First-principles data

According to LDA, orthorhombic SrNiPdGaSi (Pma2) (remark: doubtful: it includes the strain energy of another functional's geometry) has a formation energy from the elements of -0.67 eV atom⁻¹.

At the SCAN level, LiCdI3 (C2/m) (+1.6% uniaxial strain along [100]) shows a theoretical band gap Eg of 3.04 eV.

At the r²SCAN+D4+SOC level, Zn8SeTe7 (Pmm2) shows a formation energy from the elements of -0.57 eV atom⁻¹.

At the LDA level, δ1-MoN shows a near-Fermi-level density of states (DOS, window half-width ≈ 0.2 eV) of 0.517 states/eV per atom, a mean carrier speed at the Fermi energy of 6.525 10⁵ m/s, a polycrystalline shear modulus in the Voigt-Reuss-Hill approximation of 194.8 GPa, a modulus of elasticity (Hill average) of 502.0 GPa, an elastic tensor component C11 of 673.4 GPa and an elastic tensor component C12 of 202.7 GPa. Measurements on MoN (P63mc) find a shear modulus of 190 GPa (ultrasonic sound velocities).

At the HSE level, monoclinic BaSiS₃ (C2/m) shows a volume of 25.7 A^3/atom.

At the GGA-PBEsol level, Co7Ni5 (Pmm2) shows a near-Fermi-level density of states (DOS, window half-width ≈ 0.4 eV) of 1.137 states/eV per atom, a spin polarisation near the Fermi level of -62.60 % and a highest spin moment of any atom of 1.700 μ_B.

At the GGA-PBEsol level, orthorhombic Y₄SiGeSe₂ (Cmmm) shows a near-Fermi-level density of states (DOS, window half-width ≈ 0.2 eV) of 0.202 states/eV per atom.

According to LAK, orthorhombic SbInO₃ (Pnma) has a theoretical band gap Eg of 2.41 eV.

According to HSE, monoclinic CrAsS₄ (C2/m) (C2/m starting geometry (form 2)) has a net magnetic moment μ of 0.47 μB/atom.

According to GGA-PBEsol, rhombohedral ordered Sn₀.₁₂₅Si₀.₈₇₅C (R3m) ((0001) plane strained biaxially by +2%) (remark: doubtful: two programs disagree under PBEsol) has an average electron effective mass of 0.50 m₀.

At the r²SCAN+rVV10 level, rhombohedral Hf₃S₅Se (R3) shows a calculated density of 6.264 g/cm3, a mean distance to the closest neighbouring atom of 2.549 angstrom, a unit-cell parameter a of 6.311 angstrom, a unit cell dimension c of 17.86 angstrom and an average Hf-site bond length (6 nearest neighbors) of 2.559 angstrom.

At the evGW0@r²SCAN level, GaAl4N5 (I-4) shows a theoretical band gap Eg of 4.85 eV.